DFT results

Crystal & Space group & Case & observed & Theory & Remark & Volume per atom [Å³/atom] \\
\hline
Mg6MnO8 & Fm-3m & +1% uniaxial strain along [001] & - & BEEF-vdW & - & 10.2 \\
Sn5Pb3Si2 & Imm2 & - & - & DFT (r2SCAN) & - & 33.7 \\
cubic ScNi$_{2}$ & Fd$\bar{3}$m & P = 10 GPa & ScNi2 (Fd-3m) at ambient pressure: volume = 13.72 Å³/atom (diffraction) & DFT (LDA) & - & 12.1 \\
Sc4ZrFe5 & P4/mmm & at 2 GPa & - & DFT (r2SCAN) & doubtful: the cell's symmetry or starting geometry may have kept it from a lower structure & 16.5 \\
orthorhombic zinc sulphide & Cmcm & - & ZnS (10-layer polytype, P63mc): volume = 19.76 Å³/atom (diffraction) & DFT (LDA) & - & 16.9 \\
Zr$_{2}$SC MAX phase & - & - & volume = 15.12 Å³/atom (diffraction) & PET-MAD-S 1.6 (machine-learned potential) & - & 15.5 \\
tetragonal Hf$_{2}$Ge & I4/mcm & - & - & MACE-MPA-0 (machine-learned potential) & - & 19.4 \\
SmMnSi & P4/nmm & - & - & DFT-PBEsol & - & 18.4 \\